When TaOsFeZn (Imm2) is calculated with HISS (remark: doubtful), the volume is 14.7 Å3/atom. We ran r2SCAN meta-GGA on Hf$_{2}$MoC$_{3}$ (P$\bar{3}$m1) and found that its volume is 11.7 Å3/atom. We ran DFT-LDA on ordered Cd$_{0.25}$Hg$_{0.25}$Zn$_{0.5}$Te (Cm) (-1% strain applied along the [100] axis) and found that its volume is 30.2 Å3/atom. When RbAsCl$_{3}$F (P1) (biaxial ε$_{∥}$ = -1.5%, (001) plane) is calculated with DFT (PBEsol) (remark: doubtful), the volume is 29.6 Å3/atom. We ran r2SCAN+SOC on Cu$_{2}$SnTe$_{3}$ (Imm2) (biaxial ε$_{∥}$ = +1%, (010) plane) and found that its volume is 29.1 Å3/atom. When ordered Cs$_{0.5}$Rb$_{0.5}$MgSb (P4mm) is calculated with r2SCAN meta-GGA, the volume is 35.7 Å3/atom. We ran BEEF-vdW on ordered TiSe$_{1.25}$Te$_{0.75}$ (P3m1) and found that its volume is 26.1 Å3/atom. When Hg4S2SeTe (Cm) is calculated with r2SCAN meta-GGA, the volume is 26.5 Å3/atom. We ran DFT (PBEsol) on CsMg4PAs2 (P4/mmm) (-1% biaxial strain in the (100) plane) and found that its volume is 25.2 Å3/atom. When Ga$_{3}$C (R$\bar{3}$m) is calculated with r2SCAN meta-GGA, the volume is 14.2 Å3/atom. We ran r2SCAN+SOC on Ta$_{2}$Co (I4/mcm) (biaxial ε$_{∥}$ = -1%, (001) plane) and found that its volume is 15.1 Å3/atom. Measurements on unstrained Ta2Co (I4/mcm) find a volume of 15.49 Å³/atom (diffraction). When BaCuAs$_{2}$ (Cmcm) (biaxial ε$_{∥}$ = -0.5%, (001) plane) is calculated with PET-MAD-S 1.6 (machine-learned potential), the volume is 22.5 Å3/atom.